Simulation summary

* FeSi in #194, started as NiAs type: vdW-DF formation energy -0.10 eV/atom; vs experiment: FeSi (P213): formation enthalpy -78.5 kJ/mol (at 298 K, by metal solution calorimetry)
* antifluorite Na2Se: PBEsol+SOC hole mass (harmonic mean over directions) 0.694 m_e
* LiAlSn2O6 in #146, +2.4% biaxial strain in the (0001) plane: HSE06@PBE calculated band gap 3.84 eV
* simple cubic Bi: DFT (PBE) volume 34.9 Å³/atom; vs experiment: Bi (R-3m): volume 35.38 Å³/atom (diffraction)
* NaCuO in I4/mmm, -1.2% biaxial strain in the (001) plane: DFT (PBE) calculated band gap 1.28 eV
* RuIr2NbO8 in #35, +1% biaxial strain in the (001) plane: optB88-vdW density of states within about 0.4 eV of the Fermi level 0.432 states/eV per atom
* MoP in #194, started as NiAs type: WC (remark: doubtful: it includes the strain energy of another functional's geometry) energy relative to the WC type structure 54.90 meV/atom
* BiVO4 in P4/nbm, -1% biaxial strain in the (001) plane: MACE-MPA-0 (machine-learned potential) volume 12.9 Å³/atom; vs experiment: unstrained BiVO4 (Pbcn): volume 13.51 Å³/atom (diffraction)